Formula & Symmetry & Case & Theory & Remark & Valence band maximum below the vacuum level [eV] & experiment \\
\hline
ordered Si$_{0.5}$Ge$_{0.5}$ & Pmma & (001) face, 22.0 Å layer with hydrogen surface passivation & MS2 & - & 4.76 & - \\
InAs & - & (110) film, about 11 Å thick, with Sb for the outermost As & HSE06 & - & 4.82 & - \\
ZrOS (zirconium oxide sulfide) & P2$_{1}$3 & (001) face, 8.5 Å thick film & PBEsol & - & 4.88 & - \\
LiBiO$_{3}$ (lithium bismuthate) & R-3c & (11-20) face, 10.9 Å thick film & PBEsol & - & 7.52 & - \\
Ag$_{2}$GeS$_{3}$ & Cmc2$_{1}$ & (100) face, 17.5 Å thick film & HSE06@PBE & - & 6.32 & - \\
MgTe (magnesium telluride) & P6$_{4}$22 & (10-10) face, 6.5 Å thick film & HSE06@PBE & - & 5.76 & - \\
GaP (gallium monophosphide) & - & (110) face, 11.5 Å thick film & LAK & - & 5.73 & ionisation energy 6.01 eV ((110) face) \\
InAlSbBi & R3m & (11-20) surface, 9.2 Å film & PBE & - & 4.50 & - \\
NbVO5 & Pmn21 & (100) surface, 7.4 Å film & r2SCAN & - & 7.31 & - \\
hexagonal-diamond germanium & P6$_{3}$/mmc & (0001) face, 6.7 Å layer with hydrogen surface passivation & rSCAN & - & 4.77 & - \\
Al$_{3}$NPAs & P3m1 & (11-20) face, 5.5 Å thick film & WC & - & 5.24 & - \\
ZrS$_{2}$ (zirconium disulphide) & - & S$_{Zr}^{×}$ defect in a sheet, simulation box of 36 atoms & HSE06 & doubtful & 6.94 & - \\